Simulation summary

We ran r2SCAN meta-GGA on PbSn₂La (#123) and found that its calculated electronic band gap is 0.00 eV. We ran DFT (PBEsol) on V_S⁰ in cubic zinc sulphide (Zn-rich environment, 32 atoms per supercell) and found that its energy of formation is 2.12 eV. We ran MS2 on the (010) surface of RbBSe3 (P21/c) (6.1 Å film) and found that its ionization potential is 4.00 eV. We ran DFT (PBEsol) on the (11-20) surface of α-LiGaO2 (R-3m) (4.4 Å film) and found that its ionization potential is 5.51 eV. We ran DFT (PBE) on the (100) facet of NiYSi₃ (#65) (d_slab = 5.8 Å) and found that its work function φ is 4.32 eV. We ran DFT (PBE) on the (001) facet of rutile ruthenium(IV) oxide (d_slab = 20.1 Å) and found that its work function φ is 4.35 eV. In the lab, RuO2 (tetragonal, P42/mnm) shows a work function of 5.2 eV. We ran MACE-MPA-0 (machine-learned potential) on Mg_Ni⁰ (3-fold site) in Ni₂₀Mg₃B₆ (#225) (relative to the pure elements, supercell of 29 atoms) and found that its energy of formation is 0.70 eV. We ran DFT (PBEsol) on N substituting for S (next to 1 Hg and 3 Mg) in MgHgS2 (R3m) (under +1.5% of biaxial strain in the (0001) plane ({111} on the underlying cubic axes), 25% N) and found that its net spin magnetisation per cell is 1 μ_B. When Tiᵢ⁰ in ordered PbZr₀.₅Ti₀.₅O₃ (#6) (relative to the pure elements, supercell of 30 atoms) is calculated with AM05 (remark: doubtful: it includes the strain energy of another functional's geometry), the energy of formation is 1.30 eV. When the (112̄0) facet of TiSiC₂ (#160) (d_slab = 6.4 Å) is calculated with DFT (PBE), the calculated electronic band gap is 0.74 eV. When Co_Al⁰ in B2 cobalt aluminide (#221) (Co-rich environment, 32 atoms per supercell) is calculated with r2SCAN meta-GGA, the energy of formation is 0.58 eV. We ran SevenNet-l3i5+D3(BJ) (machine-learned potential) on rock-salt magnesium oxide and found that its average volume per atom is 9.3 Å3/atom. Experiment gives it a volume of 9.33 Å³/atom (diffraction). When the (112̄0) facet of BiAgAsI (#160) (d_slab = 6.2 Å) is calculated with r2SCAN meta-GGA, the surface energy γ is 0.33 J m⁻². We ran PBE+D4 on the (010) facet of CuAg₂Sb (#31) (d_slab = 10.3 Å) and found that its calculated electronic band gap is 0.00 eV. When ZnCdCaSb₂ (#156) is calculated with DFT (PBEsol), the heat of formation is -0.42 eV per atom. We ran rev-vdW-DF2 on the (110) facet of CoMoTa₂ (#225) (d_slab = 4.5 Å) and found that its work function φ is 4.59 eV. We ran DFT-LDA on V_As⁰ (site 2 of 3) in ordered In₀.₆Al₀.₄P₀.₄As₀.₆ (#8) (relative to the pure elements, supercell of 30 atoms) (remark: doubtful: it includes the strain energy of another functional's geometry) and found that its energy of formation is 3.83 eV. We ran PBE+D3 on the (112̄0) facet of rhombohedral LAO (#167) (d_slab = 10.7 Å) and found that its ionization potential is 6.17 eV. We ran revTPSS on the (010) facet of ordered In₀.₂₅Ga₀.₇₅As (#8) (d_slab = 10.4 Å) and found that its ionization potential is 5.07 eV. We ran DFT (PBEsol) on HfSiO₄ (hafnium silicate) (#113) and found that its calculated electronic band gap is 3.02 eV. In the lab, HfSiO4 (amorphous) shows a band gap of 6.0 eV. We ran DFT (PBEsol) on N_P⁰ (site 2 of 3) in Ga₂NP (#156) (relative to the pure elements, supercell of 36 atoms) and found that its energy of formation is -0.78 eV. When the (11-20) surface of MgCdZn3S5 (R3m) (5.8 Å film) is calculated with revPBE+D3(BJ), the electron affinity (EA) is 2.92 eV. We ran r2SCAN meta-GGA on a neutral O vacancy (next to 1 Ti and 2 Zr) in HfZr2TiO8 (C222) (36-atom cell, from the pure elements) and found that its energy of formation is 6.21 eV. When Bi_Si in CaF2-type nickel disilicide (1/16 substitution) is calculated with DFT (PBE), the DOS within ~0.4 eV of EF is 0.318 states/eV per atom. When a 2D form of GeSb₂Se₄ (#160) (2-layer-thick film) is calculated with rev-vdW-DF2 (remark: doubtful), the work function φ is 5.80 eV. When the (001) facet of Al₂Si₂O₇ (#15) (d_slab = 4.4 Å) is calculated with PBE0@PBE, the ionization potential is 7.92 eV. We ran DFT (PBEsol) on V_P⁰ in ordered AlP₀.₅As₀.₅ (#160) (in-plane biaxial strain of +1.2%, (0001) orientation (pseudocubic {111}), 28-atom simulation cell) and found that its average outward displacement of the defect's nearest neighbors is -0.159 Å and its greatest distance moved by any host atom is 0.581 Å. We ran DFT (PBEsol) on V_N⁰ (next to 2 Hf and 4 Ti) in ordered Hf₀.₅Ti₀.₅N (#59) (periodic cell with 32 atoms) and found that its DOS within ~0.4 eV of EF is 0.380 states/eV per atom. We ran PET-OMat-S (machine-learned potential) on ordered K₀.₅Rb₀.₅CuCl₁.₅Br₁.₅ (#8) and found that its maximum zone-centre vibrational frequency of the computational cell is 276.4 1/cm. When the (010) facet of ordered Hf₀.₅Ti₀.₅Si (#26) (d_slab = 5.1 Å) is calculated with DFT (PBE) (remark: doubtful: it includes the strain energy of another functional's geometry), the surface energy γ is 2.40 J m⁻². We ran DFT (PBEsol) on V_Hf⁰ in ordered Hf₀.₅Zr₀.₅C (#166) (periodic cell with 28 atoms) and found that its average outward displacement of the defect's nearest neighbors is 0.117 Å and its greatest distance moved by any host atom is 0.118 Å. When SnNiAg₂ (#129) is calculated with DFT (PBE), the average volume per atom is 17.4 Å3/atom.